Calculated properties

* epsilon-Ti2N [P42/mnm]: HSE06 atomic volume 12.1 Å³ per atom [experimental value: volume 12.37 Å³/atom (diffraction)]
* 8H-ZnS: LDA atomic volume 18.6 Å³ per atom [experimental value: volume 19.71 Å³/atom (8-layer polytype, diffraction)]
* YNiAs [P-6m2]: PBEsol atomic volume 17.8 Å³ per atom
* La6LuScO2 [Fm-3m], -0.5% biaxial strain in the (001) plane: PBEsol atomic volume 25.6 Å³ per atom
* AlGa2P2Sb [Cm], -2% biaxial strain in the (100) plane: PBEsol atomic volume 22.1 Å³ per atom
* L10 MnPd [P4/mmm], -1.5% uniaxial strain along [110]: TM atomic volume 14.3 Å³ per atom [experimental value: unstrained MnPd (P4/mmm): volume 14.84 Å³/atom (diffraction)]
* BiSeI [C2/m]: rVV10 atomic volume 34.3 Å³ per atom [experimental value: BiSeI (Pnma): volume 32.34 Å³/atom (293 K, diffraction)]
* Zr3MnO [Pm-3m], -3% uniaxial strain along [110]: PBEsol+U (remark: doubtful) atomic volume 17.2 Å³ per atom
* wurtzite BeO: r²SCAN atomic volume 6.8 Å³ per atom [experimental value: volume 6.90 Å³/atom (diffraction)]
* Ca2SnO4 [Pbam], at 3 GPa: vdW-DF3-opt1 atomic volume 12.7 Å³ per atom [experimental value: Ca2SnO4 (Pbam) at ambient pressure: volume 13.02 Å³/atom (diffraction)]
* B2 VRu: PET-OMAD-S (machine-learned potential) atomic volume 13.1 Å³ per atom [experimental value: volume 13.50 Å³/atom (diffraction)]
* ordered Zn2Si0.5Ge0.5O4 [F-43m]: r²SCAN+D3(BJ)-ATM atomic volume 9.9 Å³ per atom
* chalcopyrite ZnGeAs2: r²SCAN atomic volume 22.5 Å³ per atom [experimental value: volume 22.40 Å³/atom (diffraction)]
* KIrSe2 [P-3m1]: HSE06 atomic volume 23.1 Å³ per atom
* Bi2O3 [R-3c]: LDA atomic volume 15.7 Å³ per atom [experimental value: Bi2O3 (P-421c): volume 16.88 Å³/atom (diffraction)]
* Cd3Mg3S2Se4 [P3m1]: HSE06 atomic volume 26.4 Å³ per atom